Calculated properties

WC predicts that rhombohedral LaFeO3 [R-3c] has a magnetic moment of 0.68 μ_B/atom. Experiment gives LaFeO3 (orthorhombic perovskite, Pnma) a saturation moment per atom of 0.0088 μB (single crystal, in a saturating field, weak ferromagnetic moment of canted antiferromagnet, bulk). RPBE predicts that GaAlO3 [Cm] (remark: doubtful: it includes the strain energy of another functional's geometry) has a ΔHf of -2.13 eV atom⁻¹. HSE06 gives O4TaV [Cmmm, #65] (lattice parameters set to TaNbO4 values) a calculated band gap of 0.00 eV. PET-OMat-S (machine-learned potential) gives MgO [Fm-3m, #225] (-2.4% uniaxial deformation along [111], cell otherwise fixed) a strain energy of 5.940 meV/atom and a longitudinal stress in uniaxial tension (+) or compression (−) of -8.331 GPa. PBE gives S3Se3SnZn5 [P3m1, #156] a volume per atom of 23.7 Å^3/atom. PBEsol predicts that In3AsSb2 [I-4m2] (remark: without LO-TO splitting) has a highest-frequency Γ mode without LO–TO splitting of 193 cm⁻¹. PBEsol gives Sc2S3 [C2/m] (-0.5% uniaxial strain along [010]) a calculated band gap of 0.88 eV. As measured, unstrained Sc2S3 (Fddd) has a band gap of 2.8 eV. PBEsol predicts that Al2Ga2O8Si [C2/m, #12] (+0.8% uniaxial strain parallel to [100]) has an electron effective mass m* of 0.38 m₀. r2SCAN gives MgO2Zn [Cm, #8] (+4.5% uniaxial strain parallel to [001]) a calculated direct band gap of 2.265 eV. Experiment gives MgO2Zn (alloy, P63mc) a band gap of 4.5 eV (film). PBEsol gives an atomically thin sheet of GaIn2Se3 (uniaxial Δa/a0 = +1%, with a the shortest lattice vector) a calculated direct band gap of 1.693 eV. PBE gives Co2GeSi [P4/mmm, #123] a ΔHf of -0.18 eV atom⁻¹. MACE-MPA-0 (machine-learned potential) predicts that CFeMn2Zn [P4/mmm, #123] has a minimum optical phonon frequency ω_min at the Γ point (imaginary modes negative) of 137.2 cm⁻¹. r²SCAN+rVV10 gives GeSi9 [R3m, #160] a direction-averaged hole mass mh (harmonic mean) of 0.206 m₀. PBEsol gives Ga4PBi2Sb [I-42m] (at 2 GPa) an a of 5.960 Å, a c-axis length of 11.98 Å, a volumetric mass density of 6.633 g/cc, an average distance from each atom to its closest neighbor of 2.480 Å, a shortest Bi–X distance (X in the first shell) of 2.666 Å and a longest Bi–X distance (X = first-shell neighbor) of 2.666 Å. MACE-MPA-0 (machine-learned potential) gives AgIO6Sr2 [Fm-3m, #225] (lattice parameters set to Ba2AgO6I values) a c11 of 96.70 GPa, a c12 of 38.18 GPa and a c44 of -8.29 GPa. PBEsol gives As2O7Sn2 [Fd-3m, #227] a c44 of 60.93 GPa, a νH of 0.306, a polycrystalline longitudinal elastic wave velocity vl of 6.614 km s⁻¹, a transverse elastic wave velocity in the polycrystal of 3.496 km s⁻¹ and a θD from the mean sound velocity of 506.0 K. GLLB-SC gives C2SiTi [P63mc, #186] (-4.5% uniaxial deformation along [1-100], cell otherwise fixed) a direction-averaged hole mass mh (harmonic mean) of 0.637 m₀. r2SCAN gives rock-salt CNb [Fm-3m, #225] a N(E) within ~0.2 eV of EF of 0.363 states/eV per atom and a mean carrier speed at the Fermi energy of 8.233 10⁵ m/s. r2SCAN predicts that HfN4Sn2 [Pm, #6] (remark: doubtful: it includes the strain energy of another functional's geometry) has a ΔHf of -0.42 eV atom⁻¹. PBE predicts that InLa2Mn2 [P4/mbm, #127] has a maximum atom-resolved spin moment of 3.190 μB. PBEsol predicts that Ge3N8Si3 [R-3m, #166] (+3.6% uniaxial deformation along [1-100], cell otherwise fixed) has a calculated band gap of 1.43 eV. HSE06@PBE predicts that Sb2SeTe2 [R3m] has a calculated band gap of 0.32 eV. Measurements on Sb2SeTe2 (R-3m) find a band gap of 0.34 eV (296 K, optical transmission). MS2 predicts that an atomically thin sheet of S2Se2VW (lattice parameters set to NbWS2Se2 values) (remark: doubtful) has a work function φ of 5.49 eV. TPSS predicts that BaCdPt [P-6m2, #187] has a volume per atom of 28.8 Å^3/atom. LDA predicts that ClZr [F-43m, #216] has a volume per atom of 22.3 Å^3/atom. In the lab, ClZr (R-3m) shows a volume of 22.37 Å³/atom (diffraction). HSEsol gives AgP2Se6V [C2, #5] a magnetic moment of 0.20 μ_B/atom. Measurements on AgP2Se6V (C2) find a saturation moment per atom of 0.15 μB (isothermal magnetization). PBE gives As2Co4Si5Sm4 [I4/mmm, #139] a volume per atom of 16.7 Å^3/atom. PET-MAD-S 1.6+D3(BJ) (machine-learned potential) gives AuScBr4 [C2/m] a volume per atom of 28.1 Å^3/atom. LDA predicts that Mo3W2 [C2/m, #12] has a N(E) within ~0.2 eV of EF of 0.584 states/eV per atom. PET-OMat-S (machine-learned potential) gives hexagonal Na3Sb [P63/mmc] (+3% uniaxial strain along [1-100]) (remark: without LO-TO splitting) a highest-frequency Γ mode without LO–TO splitting of 190 cm⁻¹. PBEsol predicts that SSeZn2 [R3m, #160] has a minimum optical phonon frequency ω_min at the Γ point (imaginary modes negative) of 60.92 cm⁻¹. PBE+D3 predicts that CdSb [Pbca] (+1.5% biaxial strain in the (001) plane) has a strain energy of 2.800 meV/atom and a direction-averaged in-plane stress σip (positive for tension) of 0.986 GPa.